Crystal & Space group & System & Method & Remark & Calculated E_g [eV] & experiment \\
\hline
Cr3Pt13 & Amm2, orthorhombic & on the lattice of Cr3Ir13 & hybrid DFT (HSE06) & - & 0.0 & - \\
SmYCo & Immm, orthorhombic & - & DFT-PBEsol & doubtful & 0.0 & - \\
Li3TaO4 & I-43m & - & evGW0@r2SCAN & - & 7.3 & Li3TaO4 (alloy, Fm-3m): band gap = 4.65 eV \\
ZnPo & F-43m, cubic & - & optB88-vdW & - & 0.0 & - \\
MgSn3PbSe5 & Cm, monoclinic & +1% uniaxial strain along [001], other dimensions held & hybrid DFT (HSE06) & - & 0.4 & - \\
Ag2WBr6 & R-3 & +1.5% biaxial strain in the (0001) plane & r2SCAN-L & - & 0.0 & - \\
Sr2GeO4 & I4/mmm, tetragonal & - & DFT-PBEsol & doubtful & 2.8 & - \\
ordered Hf1.5Ti0.5N & Amm2, orthorhombic & +0.5% biaxial strain in the (001) plane & hybrid DFT (HSE06) & - & 0.0 & - \\
CuO & P42/mmc, tetragonal & - & DFT-PBEsol & - & 0.0 & - \\
Zr9Pd11 & I4/m, tetragonal & - & DFT-PBEsol & - & 0.0 & - \\
BaZrSn2O6 & P4mm, tetragonal & - & hybrid DFT (HSE06) & - & 3.8 & - \\
Y4AgAuZn2 & Pmm2, orthorhombic & - & SOGGA & - & 0.0 & - \\